Simulation summary

| crystal | symmetry | case | functional | remark | result | experiment |
|---|---|---|---|---|---|---|
| TaNO2F6 | C2/m | at 1 GPa | HSE06+D3 | - | cell volume per atom 13.7 Å³/atom | - |
| Ba3Ge2Si2 | Immm | at 4.5 GPa | DFT-r2SCAN | - | lattice constant a 4.051 Å; b lattice parameter 4.947 Å; lattice parameter c 18.74 Å; volumetric mass density 5.425 g cm⁻³; mean NN distance 2.809 Å; smallest first-neighbour distance of silicon 2.363 Å | - |
| Pb5Zn2Se2Te5 | R3m | - | DFT-r2SCAN | - | formation enthalpy -0.45 eV atom⁻¹ | - |
| InNiPtMg | F-43m | [111] axis strained uniaxially by +1% | DFT-r2SCAN | - | cell volume per atom 15.7 Å³/atom | - |
| Cu3AsTe4 | I-42m | - | DFT-HSE06 | - | N(E) within ~0.2 eV of EF 0.136 states/eV per atom | - |
| Fe3Ta2Zr | P4/mmm | ferromagnetic order | r2SCAN+SOC | - | net magnetization 0.37 μB/atom | - |
| cubic titanium hydride | - | [110] axis strained uniaxially by +1% | PET-MAD-S 1.6 (machine-learned potential) | - | cell volume per atom 7.2 Å³/atom | unstrained TiH2 (Fm-3m): volume 7.25 Å³/atom (diffraction) |
| C6H11Cl3O2 | P21/c | at 1 GPa | HSE06+D3 | - | calculated energy band gap 7.27 eV | - |
| A-site-ordered perovskite Sn4Cu3SrO12 | - | - | DFT-HSE06 | - | net magnetization 0.15 μB/atom | - |
| Ni5Mn | P-62m | under biaxial strain of -2.25% in the (0001) plane | MEAM (force field) | - | cell volume per atom 10.9 Å³/atom | - |
| CuCoW2Nb4 | R-3m | - | MACE-MPA-0 (machine-learned potential) | - | formation enthalpy 0.08 eV atom⁻¹ | - |
| Al4Au3AgO8 | R-3m | - | r2SCAN+D4 | without LO-TO splitting | top zone-centre optical mode 724 cm⁻¹ | - |